Simulation summary

Compound	Symmetry	Case	experimental value	Theory	Remark	Calculated bandgap energy [eV]
ordered Al1.5In0.5O3	C2/m	-	-	DFT-HSE06	-	3.0
ZrCoCu2	I4/mmm	-	-	DFT-HSE06	-	0.0
Tb2Pd2In	P4/mbm	(100) surface, 3.8 Å film	-	PBEsol+DMFT	4f levels left out	0.0
Ca3Al2Ge4(110)	C2/m	15.4 Å film	-	MS-B86bl	-	0.0
Bi3AsSe3O4	Amm2	-	-	GW (G₀W₀@HSE06)	-	1.4
MgPdF4	Cmmm	-	-	HISS	doubtful	2.4
PtCuZn3	C2/c	-	-	DFT-HSE06	-	0.0
VAl5(10-10)	P6_322	8.4 Å film	-	DFT-HSE06	-	0.0
NbPd	-	(100)-oriented slab, about 9 Å thick (on the ordered crystal's own axes), with Ta for the outermost Nb	-	HSEsol	-	0.0
Sr2AuIn3(010)	Cm	4.9 Å film	-	DFT-r2SCAN	-	0.0
RbAuSeS2(010)	C2/c	12.4 Å film	-	DFT-HSE06	-	2.8
FeIrMnGa	F-43m	-	-	DFT-HSE06	-	0.0
Hf2MoPd(110)	P4/mmm	7.0 Å film	-	DFT-HSE06	-	0.0
Hg2Zn8S2Te3Se5	C2	-	-	DFT-HSE06	-	1.5
Ba2SrAg(010)	Pnma	11.1 Å film	-	r2SCAN+rVV10	-	0.0
lead hafnium oxide	P2_1/m	-	PbHfO3 (perovskite, Pbam): band gap 3.4 eV (optical measurement)	TASK	-	3.8
Hf2TaTiO8	C222	-	-	PBEsol+DMFT	-	0.9
LaIrIn4	Pmma	-	-	SOGGA	-	0.0
LiVTiSe4	Cm	-	-	PBEsol+DMFT	-	0.0
PdAl3(100)	Pnma	10.1 Å film	-	r2SCAN+D3(BJ)	-	0.0
ordered GaAs0.5Sb0.5(100)	P2_1	3.8 Å film	bulk GaAs0.5Sb0.5 (alloy, F-43m): band gap 0.81 eV	DFT-HSE06	-	1.0
SnFBr	P2_1/m	2D slab, 1 layer	-	DFT-HSE06	-	3.9
TaRh2Al(100)	I4/mmm	6.1 Å film	-	DFT-HSE06	-	0.0
Na6CdGe2	C2/m	-	-	HSE12s	-	0.0
Ba2Se3(110)	I4_1md	10.7 Å film	-	HISS+SOC	-	2.3
Sc5Bi4Te	I4/m	(100) surface, 9.3 Å film	-	HISS	-	0.0
Mg2Cd2Zn4Te3Se5	Pm	-	-	DFT-HSE06	-	1.4
CaNi4Sn2	I4/mcm	-	-	HSEsol	-	0.0
MoIr2Al	P4/mmm	-	-	DFT-HSE06	-	0.0
Fe3C-type Pt3Si(100)	-	13.8 Å film	-	DFT-HSE06	-	0.0
RuIr2NiAl4	P4mm	(110) surface, 8.4 Å film	-	DFT-PBEsol	-	0.0
CoPtCu4	P-3m1	(10-10) surface, 13.5 Å film	-	DFT-HSE06	-	0.0